When Zn2In4Ca (I4/mmm) is calculated with HSE06, the calculated energy gap is 0.0 eV.
We ran r²SCAN+D3(BJ)-ATM on SnSrLi2Se4 (I-42m) and found that its calculated energy gap is 2.1 eV.
We ran BEEF-vdW on RuRh (Pmma) and found that its calculated energy gap is 0.0 eV.
When InBaSiH (P3m1) (on the lattice of BaInGeH) is calculated with PBEsol+SOC, the calculated energy gap is 0.4 eV.
When Pd2MnO6 (P-31m) is calculated with B3LYP, the calculated energy gap is 2.8 eV.
We ran HSE06 on Ga5Al2As4Sb3 (R3m) (-1.5% biaxial strain in the (10-10) plane, other dimensions held) and found that its calculated energy gap is 0.3 eV.
When Nb2Ba2O7 (C2/m) is calculated with evGW0@r²SCAN, the calculated energy gap is 6.0 eV.
When Sn2La4Ca2PN (I4/mmm) is calculated with optB86b-vdW, the calculated energy gap is 0.0 eV.
When Ag2InGaSe4 (I-4) is calculated with RS-DDH+SOC, the calculated energy gap is 1.0 eV. In the lab, AgGa0.5In0.5Se2 (alloy, I-42d) shows a band gap of 1.4 eV (optical transmission edge).
When GaAlIn4P2As4 (Cm) is calculated with PBE0 (remark: doubtful: the k-mesh, or the interpolation on it, may be too coarse), the calculated energy gap is 1.5 eV.
We ran HSE06 on MgHfF6 (C2/m) (on the lattice of MgTiF6) and found that its calculated energy gap is 10.0 eV.
When wurtzite SiGe (P63mc) (at 4 GPa) is calculated with AM05, the calculated energy gap is 0.4 eV. Measurements on Si0.5Ge0.5 (alloy, amorphous) find an optical gap of 1.45 eV (film, hydrogenated a-Si,Ge:H, about 50 at.% Ge, glow discharge, Tauc plot).